Simulation summary

With DFT-PBE, we obtain for hexagonal lanthanum oxide [P3̄m1] (ε_biax = -1.6% in the (0001) plane) a V/N of 16.6 Å3/atom. In experiments on unstrained La2O3 (Ia-3), the volume is 18.62 Å³/atom (diffraction).
Calculations on InGa₃Al₂P₆ [R3] (uniaxially strained by +1% along [11̄00]) with DFT-PBEsol yield an electron band mass of 0.14 m0.
Calculations on V₃CrO₈ [Cmmm] (ε_biax = +0.5% in the (001) plane) with revPBE yield a magnetic moment of 0.42 Bohr magnetons per atom.
Calculations on Ta₄FeS₈ [F4̄3m] with DFT (LDA) yield a density of states within about 0.4 eV of the Fermi energy of 0.642 states/eV per atom, a near-EF spin polarization of -53.43 % and a largest local spin magnetic moment μ_spin of 2.997 μ_B.
With GFN1-xTB (tight binding), we obtain for GaAlAs₂ [Cm] (+1.6% equibiaxial strain in (100), other strain components zero) an E(ε) − E(0) of 5.183 meV per atom and a mean in-plane stress σ∥ (positive = tensile) of 2.179 GPa.
With GLLB-SC, we obtain for TaSbO₅ [Pm] (ε_biax = +1.6% in the (100) plane) a calculated smallest direct gap of 3.873 eV.
With BLYP, we obtain for Ga2PSb [R-3m] a N(EF) of 0.533 states/eV per atom and a mean carrier speed at the Fermi energy of 9.800 10⁵ m/s.
Calculations on B1 lanthanum arsenide (ε_biax = -1% in the (001) plane) with DFT-PBEsol (remark: without LO-TO splitting) yield a highest phonon wavenumber at q = 0 (without LO–TO splitting) of 141 1/cm.
With DFT-PBE, we obtain for Mg₄ZrN₄ [P4̄3m] (ε_biax = +1% in the (001) plane) (remark: without LO-TO splitting) a highest phonon wavenumber at q = 0 (without LO–TO splitting) of 634 1/cm.
With DFT-PBEsol, we obtain for ZrTa2C3 [C2/m] (+0.75% biaxial strain in the (001) plane) a density of states within about 0.4 eV of the Fermi energy of 0.297 states/eV per atom, an E(ε) − E(0) of 2.288 meV per atom and a mean in-plane stress σ∥ (positive = tensile) of 4.417 GPa.
Calculations on BST50 [P4/mmm] with HSE03 yield a calculated smallest direct gap of 3.183 eV. Experimentally, BaSrTi2O6 (alloy, Pm-3m) has a smallest direct gap of 3.96 eV (film, optical transmittance).
With r2SCAN+D3(BJ)-ATM, we obtain for K₂TaNbO₆ [P4/mmm] (applied [001]–[100] shear of +1.8%) a calculated smallest direct gap of 2.410 eV.
Calculations on monoclinic cobalt monogermanide (ε_biax = +4.5% in the (001) plane) with DFT-PBEsol yield a calculated VBM–CBM gap of 0.00 eV. As measured, unstrained CoGe (P213) has a band gap of 0 eV (metallic, no gap).
Calculations on Hf2ZrTiO8 [P-42m] (+1.5% uniaxial strain along [100]) with PBEsol0 yield a calculated smallest direct gap of 5.879 eV.
Calculations on B2 RuGa [Pm3̄m] with DFT-r2SCAN yield a V/N of 13.5 Å3/atom. When RuGa (Pm-3m) is measured, the volume is 13.64 Å³/atom (diffraction).
With DFT-PBEsol, we obtain for KNaSe [Pnma] a calculated smallest direct gap of 2.069 eV.
With DFT-PBE, we obtain for a nanosheet of hafnium trisulfide a VBM depth below vacuum of 5.87 eV.
With Tersoff (force field), we obtain for Ge₂Si [Imm2] (at p = 4 GPa) a softest optical mode frequency at q = 0 (negative if unstable) of 141.8 1/cm.
Calculations on B2 YCu (using the YRh cell parameters) with DFT-PBE (remark: without LO-TO splitting) yield a highest phonon wavenumber at q = 0 (without LO–TO splitting) of 154 1/cm.
Calculations on a sheet of InSbTe3 (+1.6% biaxial strain in its plane) with MACE-MPA-0 (machine-learned potential) yield an E(ε) − E(0) of 3.231 meV per atom and an average in-plane stress (tensile positive) of 0.971 N/m.
With DFT-PBEsol, we obtain for Sc3GaAs4 [P3m1] (on the lattice of In3GaAs4) a nearest-neighbor distance averaged over all atoms of 2.562 Å and an average of the 4 shortest interatomic distances from the Sc site of 2.609 Å.
With GW (G0W0@PBE), we obtain for rock-salt BaTe [Fm-3m] (-4.5% uniaxial strain along [111], other dimensions held) a calculated smallest direct gap of 2.712 eV.
With r2SCAN+D3(BJ)-ATM, we obtain for InGaAl₂N₄ [I4̄] (uniaxially strained by +2.4% along [100]) a softest optical mode frequency at q = 0 (negative if unstable) of 183.3 1/cm, an average electronic part of the relative permittivity of 5.200 and an isotropically averaged refractive index n(λ → ∞) of 2.280.
With DFT-PBEsol, we obtain for TiSiGe [C2/m] a density of states within about 0.4 eV of the Fermi energy of 0.332 states/eV per atom.